Computed values

Compound  Space group  System  Method  Remark  Static dielectric constant  lab value
SnPbSb$_{2}$O$_{4}$ICl  Amm2  1/1 superlattice  PBEsol  doubtful: it relaxed to a cell whose proportions differ from the given one's by over 8%  32  -
rock-salt KBr  Fm-3m  -  r2SCAN+D4  -  5  static permittivity = 4.9 (B1, 100 Hz to 10 GHz)
AlN  F-43m  -  PBEsol  -  8  AlN (F-43m): static permittivity = 8.07 (film, from the ellipsometric dielectric function)
MgAs$_{2}$  I4$_{1}$22  -  PBEsol  doubtful  16  -
NbIrSi  F-43m  -  PBEsol  doubtful  30  -
ordered AgAl$_{0.5}$Ga$_{0.5}$O$_{2}$  R-3m  1/1 superlattice  PBEsol  -  11  -
LiTaO$_{2}$  P6$_{3}$/mmc  -  PBEsol  -  14  -
Li2Lu2Pd2SiGe  P3m1  3 + 3 superlattice  PBEsol  doubtful  26  -